DFT results

PBEsol+SOC gives CsCl-type CoSi (+1% uniaxial deformation along [111], cell otherwise fixed) a total magnetic moment per atom of 0.24 μB per atom.
hybrid DFT (HSE06) predicts that ordered HfSn₀.₅Ge₀.₅O₄ [I4̄m2] has a computed minimum vertical band gap of 5.098 eV.
DFT (r2SCAN) predicts that Sc6InGaN8 [C2] has an enthalpy of formation of -1.64 eV/atom.
DFT (r2SCAN) gives MnCo₂Pt₉ [P4/mmm] a c13 of 189.5 GPa, a c33 of 331.8 GPa, a c44 of 115.8 GPa, a highest spin magnetic moment among all atomic sites of 4.142 Bohr magnetons, a νH of 0.323 and a longitudinal sound velocity vl (polycrystalline) of 4.483 km s⁻¹.
hybrid DFT (HSE06) gives ordered Ga₁.₅Al₀.₅NAs [Pm] (remark: doubtful: it includes the strain energy of another functional's geometry) an enthalpy of formation of -0.38 eV/atom.
DFT (PBEsol) predicts that K₃TaSeTe₃ [R3m] ([0001] axis strained uniaxially by +0.5%) has a V/N of 36.4 Å^3/atom.
SevenNet-l3i5 (machine-learned potential) predicts that Ir₂PtPd [P4/mmm] has a wavenumber of the lowest-lying optical phonon at the Brillouin zone centre (negative if imaginary) of 72.20 cm⁻¹.
r²SCAN+rVV10 predicts that C₁₅Bi₂O₁₅W₃ [P1̄] (external pressure of 0.5 GPa) has a V/N of 16.0 Å^3/atom. As measured, C15Bi2O15W3 (P-1) at ambient pressure has a volume of 17.61 Å³/atom (diffraction).